Computed values

Crystal, Symmetry, System, Functional, Remark, Result, lab value
Sc6Ru4FeCo, P4/mmm, +3% uniaxial strain along [100], DFT (PBEsol), -, length of lattice vector c 18.68 angstrom; crystal density 6.919 g/cm3; average nearest-neighbor distance 2.725 angstrom; d_min(Ru–first shell) 2.709 angstrom; maximum first-shell bond length around ruthenium 3.243 angstrom; mean strain normal to the load axis -0.814 %, -
Li2HPS4, P1, -, hybrid DFT (HSE06), -, length of lattice vector c 6.356 angstrom; crystal density 1.890 g/cm3; average nearest-neighbor distance 1.947 angstrom, -
rhombohedral CaReF6, "R-3, No. 148", -, DFT (PBEsol), -, length of lattice vector c 14.60 angstrom; crystal density 4.097 g/cm3; average nearest-neighbor distance 1.989 angstrom; d_min(F–first shell) 1.953 angstrom; maximum first-shell bond length around fluorine 1.953 angstrom, -
trirutile ZnTa2O6, -, +0.5% biaxial strain in the (100) plane, DFT (r2SCAN), -, length of lattice vector c 9.255 angstrom; crystal density 8.346 g/cm3; average nearest-neighbor distance 1.999 angstrom; d_min(O–first shell) 1.982 angstrom; maximum first-shell bond length around oxygen 2.138 angstrom; out-of-plane strain ε_⊥ for the (100) orientation -0.613 %, -
tetragonal Mn6GaGe, "P4/mmm, No. 123", +1% biaxial strain in the (100) plane, DFT (r2SCAN), -, length of lattice vector c 7.485 angstrom; crystal density 7.277 g/cm3; average nearest-neighbor distance 2.649 angstrom; d_min(Ge–first shell) 2.646 angstrom; maximum first-shell bond length around germanium 2.682 angstrom; out-of-plane strain ε_⊥ for the (100) orientation -0.945 %, -
trigonal Hg4Zn2Se5Te, "P3m1, No. 156", -, DFT (r2SCAN), doubtful, length of lattice vector c 21.35 angstrom, -
NiAs-type MgTe, "P63/mmc, No. 194", -, HSE06+D3, doubtful: two programs disagree under rev-vdW-DF2, length of lattice vector c 6.780 angstrom, -
rhombohedral MgLa2TaO6, "R-3, No. 148", -2% biaxial strain in the (11-20) plane, DFT (r2SCAN), -, length of lattice vector c 12.98 angstrom; crystal density 7.772 g/cm3; average nearest-neighbor distance 2.096 angstrom; d_min(La–first shell) 2.404 angstrom; maximum first-shell bond length around lanthanum 2.434 angstrom; out-of-plane strain ε_⊥ for the (11-20) orientation 1.534 %, -
K2NiF4-type Ca2GeO4, -, -0.75% biaxial strain in the (100) plane, hybrid DFT (HSE06), -, length of lattice vector c 11.63 angstrom; crystal density 4.452 g/cm3; average nearest-neighbor distance 1.975 angstrom; d_min(Ca–first shell) 2.246 angstrom; maximum first-shell bond length around calcium 2.643 angstrom; out-of-plane strain ε_⊥ for the (100) orientation 0.507 %, "unstrained Ca2GeO4 (K2NiF4 type, I4/mmm): a = 3.7, c = 11.88 Å (298 K, X-ray powder diffraction), density = 4.42 g/cm³ (298 K, X-ray density, X-ray powder diffraction)"
L11 PtCu, R-3m, -1.6% biaxial strain in the (10-10) plane, DFT (r2SCAN), -, length of lattice vector c 12.60 angstrom; crystal density 16.01 g/cm3; average nearest-neighbor distance 2.619 angstrom; d_min(Pt–first shell) 2.619 angstrom; maximum first-shell bond length around platinum 2.737 angstrom; out-of-plane strain ε_⊥ for the (10-10) orientation 1.497 %, "unstrained PtCu (L1_1 (rhombohedral, ordered), R-3m): a = 2.7, c = 12.9 Å; unstrained PtCu (rhombohedral mineral, R-3m): density = 15.63 g/cm³ (calculated from X-ray cell)"
MnRu2Ga, R-3m, -1.5% biaxial strain in the (10-10) plane, DFT (r2SCAN), -, length of lattice vector c 10.15 angstrom; crystal density 10.47 g/cm3; average nearest-neighbor distance 2.537 angstrom; d_min(Ga–first shell) 2.538 angstrom; maximum first-shell bond length around gallium 2.593 angstrom; out-of-plane strain ε_⊥ for the (10-10) orientation 0.982 %, -
tetragonal CoNi5Cu4, "P4/mmm, No. 123", -0.8% uniaxial strain along [100], DFT (PBEsol), -, length of lattice vector c 17.67 angstrom; crystal density 9.429 g/cm3; average nearest-neighbor distance 2.442 angstrom; d_min(Ni–first shell) 2.424 angstrom; maximum first-shell bond length around nickel 2.510 angstrom; mean strain normal to the load axis 0.255 %, -
rhombohedral Sc2SiSe, "R-3m, No. 166", +1.5% uniaxial strain along [11-20], DFT (r2SCAN), -, length of lattice vector c 19.27 angstrom; crystal density 3.920 g/cm3; average nearest-neighbor distance 2.718 angstrom; d_min(Sc–first shell) 2.692 angstrom; maximum first-shell bond length around scandium 2.815 angstrom; mean strain normal to the load axis -0.400 %, -
triclinic C22H18O2, "P-1, No. 2", at 1 GPa, rVV10, doubtful, length of lattice vector c 10.21 angstrom, "C22H18O2 (P-1): a = 8.128, b = 9.465, c = 10.758 Å (single crystal, 100 K, single-crystal X-ray diffraction, on the paper's own axes)"
trigonal TiMoTaO6, "P-31c, No. 163", +1.5% uniaxial strain along [11-20], DFT (r2SCAN), -, length of lattice vector c 8.847 angstrom; crystal density 6.860 g/cm3; average nearest-neighbor distance 1.994 angstrom; d_min(Ta–first shell) 1.988 angstrom; maximum first-shell bond length around tantalum 1.998 angstrom; mean strain normal to the load axis -0.537 %, -
rhombohedral In3GaTeSe3, "R3m, No. 160", -1.6% uniaxial strain along [11-20], HSE06+D3, -, length of lattice vector c 51.91 angstrom; crystal density 5.370 g/cm3; average nearest-neighbor distance 2.643 angstrom; d_min(Se–first shell) 2.533 angstrom; maximum first-shell bond length around selenium 2.643 angstrom; mean strain normal to the load axis 0.582 %, -